r²SCAN+rVV10 gives Pb2VO3F2 (I4mm) a volume of 14.8 Å³/atom. DFT (r2SCAN) predicts that Co2Be3 (P-3m1) (no spin) has a volume of 9.8 Å³/atom. r²SCAN+U predicts that Mn4NaO8 (P4_2/m) has a volume of 10.8 Å³/atom. DFT (PBE) predicts that ZrRb2S3 (Cmcm) has a volume of 31.9 Å³/atom. r²SCAN+rVV10 predicts that VCoLi2O4 (Pc) has a volume of 10.7 Å³/atom. DFT (r2SCAN) predicts that CuNbS2 (P-6m2) has a volume of 18.0 Å³/atom. DFT (r2SCAN) gives V2O5 (I2_13) a volume of 29.0 Å³/atom. Experimentally, V2O5 (Pmmn) has a volume of 12.65 Å³/atom (diffraction). DFT (r2SCAN) gives NbOsCoO6 (P4_2nm) a volume of 11.0 Å³/atom. r²SCAN+U gives Rb3ScCl6 (R-3m) (no spin) a volume of 35.3 Å³/atom. When Rb3ScCl6 (Fm-3m) is measured, the volume is 30.52 Å³/atom (293 K, diffraction). DFT (r2SCAN) predicts that LiKS (P6_3/mmc) has a volume of 22.7 Å³/atom. r²SCAN+U predicts that Mn3Ni2F10 (C2/m) has a volume of 12.1 Å³/atom. DFT (r2SCAN) gives CuYTe2 (P3m1) a volume of 28.2 Å³/atom. r²SCAN+rVV10 predicts that Li3VO4·8H2O (P1) has a volume of 8.5 Å³/atom. DFT (r2SCAN) gives Rh3Mg2Y (P-3m1) a volume of 16.5 Å³/atom. DFT (PBE) predicts that VBO3 (P6_322) has a volume of 9.2 Å³/atom. When VBO3 (R-3c) is measured, the volume is 8.64 Å³/atom (diffraction). DFT (r2SCAN) gives Sc2Hf6Zr (Cmcm) a volume of 22.8 Å³/atom. r²SCAN+U predicts that CrAu2KF6 (P-31m) has a volume of 20.7 Å³/atom. r²SCAN+rVV10 gives Mo4La3O16F (P-1) a volume of 15.2 Å³/atom. DFT (r2SCAN) gives Th2MnSi2 (P4/mbm) a volume of 22.5 Å³/atom. DFT (r2SCAN) predicts that EuPO3 (P2_1/c) has a volume of 15.1 Å³/atom. DFT (PBE) predicts that MnPbAs (P4/nmm) has a volume of 22.1 Å³/atom. DFT (r2SCAN) predicts that SnTiTe (P4/nmm) has a volume of 22.5 Å³/atom. r²SCAN+rVV10 predicts that PaScF8 (P-42c) has a volume of 11.7 Å³/atom. DFT (r2SCAN) predicts that Si5O7Cl6 (C2) (no spin) has a volume of 22.6 Å³/atom. DFT (PBE) gives InI2 (I4_1) a volume of 62.5 Å³/atom. Measurements on InI2 (Pnna) find a volume of 42.98 Å³/atom (diffraction). DFT (r2SCAN) gives CuNi2Sc2Si5 (Ibam) a volume of 14.1 Å³/atom. DFT (r2SCAN) gives W8B6C5 (R-3m) a volume of 10.0 Å³/atom. r²SCANh gives Al2BaSb2O7 (R32) a volume of 17.1 Å³/atom. r²SCAN+rVV10 predicts that La2IrI2 (R-3m) has a volume of 34.5 Å³/atom. DFT (PBE) gives SrSi2 (P-3m1) a volume of 23.6 Å³/atom. Measurements on SrSi2 (P4332) find a volume of 23.26 Å³/atom (diffraction). r²SCAN+rVV10 gives CuPbK2Cl6 (P2_1/c) a volume of 26.3 Å³/atom. DFT (r2SCAN) gives ordered CrSe0.75S0.25 (P2) a volume of 18.7 Å³/atom.